First-principles data

crystal & space group & case & theory & remark & formation energy [eV/atom] & measured \\
\hline
HfS₈Ti₂Zr & P2/m, No. 10 & - & PBE+D3(BJ) & - & -1.54 & - \\
MoSe₄Ta & Cm, No. 8 & - & rev-vdW-DF2 & - & -0.74 & - \\
Br₂Cd₃Cl₄ & P-1, No. 2 & - & PET-MAD-S 1.6+D3(BJ) (machine-learned potential) & - & -1.36 & - \\
Ti2NbAl3 & P-3m1 & - & DFT-PBEsol & - & -0.27 & - \\
Cu₆GaSn & P-6m2, No. 187 & - & DFT (LDA) & doubtful: it includes the strain energy of another functional's geometry & -0.02 & - \\
Co₃O₆Pd₂Pt & C2/m, No. 12 & - & DFT-r2SCAN & doubtful: it includes the strain energy of another functional's geometry & -1.08 & - \\
NiPt₃Si₄ & P2₁/m, No. 11 & - & DFT-r2SCAN & - & -0.63 & - \\
SnO2 & R32 & - & DFT-PBE & doubtful & -1.28 & SnO2 (tetragonal, P42/mnm): formation enthalpy = -577.63 kJ/mol (298 K) \\
NbS₇SeTaW₂ & Pm, No. 6 & - & r2SCAN+D3(BJ) & - & -1.07 & - \\
rhombohedral GeSe & R3m & - & DFT (LDA) & doubtful: it includes the strain energy of another functional's geometry & -0.25 & GeSe (Pnma): formation enthalpy = -50.3 kJ/mol (298.15 K, fluorine combustion calorimetry) \\
GeOs₄Sn₃ & R3, No. 146 & - & SCAN & doubtful: it includes the strain energy of another functional's geometry & 0.45 & - \\
LaI & P63/mmc & - & DFT-PBEsol & doubtful: it includes the strain energy of another functional's geometry & -1.35 & - \\
TiSn2Se6 & R-3 & - & DFT-r2SCAN & doubtful: it includes the strain energy of another functional's geometry & -0.63 & - \\
lithium tetrachlorogallate (LiGaCl₄) & C2/m, No. 12 & two-dimensional structure, thickness 1 layer & PBE+D3(BJ) & - & -1.40 & - \\
ZrTa2Si9C12 & P31m & - & WC & doubtful: it includes the strain energy of another functional's geometry & -0.07 & - \\
alpha-quartz SiO2 & P3221 & - & WC & doubtful: it includes the strain energy of another functional's geometry & -2.84 & formation enthalpy = -910.9 kJ/mol (298 K, Kubaschewski thermochemical tables) \\